## GeSb2S4 (space group R-3m), -1% biaxial strain in the (0001) plane
r²SCAN+rVV10 results
average volume per atom: 22.7 A^3/atom

## V-Mo-Sn compound V3Mo3Sn2 (space group R32)
DFT-PBEsol results
average volume per atom: 15.4 A^3/atom

## Ti-Pd-Rh-Ga compound TiPdRhGa (space group I-4m2)
DFT-PBEsol results
average volume per atom: 14.1 A^3/atom

## Ba2LiAuAs2 (barium lithium gold arsenide) (space group P-6m2), +1% biaxial strain parallel to (10-10)
r²SCAN+rVV10 results
average volume per atom: 27.3 A^3/atom

## La2BCl (space group R-3m)
MACE-MPA-0 (machine-learned potential) results
average volume per atom: 25.8 A^3/atom

## Cs2H2S (space group C2/c)
WC results
average volume per atom: 25.7 A^3/atom

## In2GaN3 (space group P-3m1), at 20 GPa
GFN1-xTB (tight binding) results
average volume per atom: 11.6 A^3/atom

## NaPSe3 (space group C2/m)
DFT-HSE06 results
average volume per atom: 27.7 A^3/atom

## InGaP2 (indium gallium phosphide) (space group P3m1)
PET-OMAD-S (machine-learned potential) results
average volume per atom: 22.7 A^3/atom

## IrNiSi2 (space group Pmc21)
rev-vdW-DF2 results
average volume per atom: 13.3 A^3/atom

## tetragonal LaVO4
r²SCAN+D3(BJ) results
average volume per atom: 15.1 A^3/atom
experiment: LaVO4 (P21/c): volume 13.90 Å³/atom (293 K, diffraction)

## Ti-Ni compound TiNi (space group P4/nmm)
DFT-HSE06 results
average volume per atom: 13.4 A^3/atom
experiment: TiNi (P21/m): volume 13.69 Å³/atom (diffraction)